Simulation summary

PET-OMat-S+D3(BJ) (machine-learned potential) predicts that trigonal Te has an average volume per atom of 32.7 Å³/atom. In experiments on it, the volume is 34.00 Å³/atom (diffraction).